Calculated properties

A15 V3Sn
functional: PET-MAD-S 1.6 (machine-learned potential)
average volume per atom: 15 Å^3/atom
experiment: volume = 15.44 Å³/atom (diffraction)

ZnSnAsP (Cc)
functional: r2SCAN
average volume per atom: 24 Å^3/atom

Ni2RuAl3 (P-3m1, trigonal)
functional: PBE
average volume per atom: 13 Å^3/atom

ordered Ge1.5Sn1.5N4 (Pm, monoclinic)
functional: PBE
average volume per atom: 15 Å^3/atom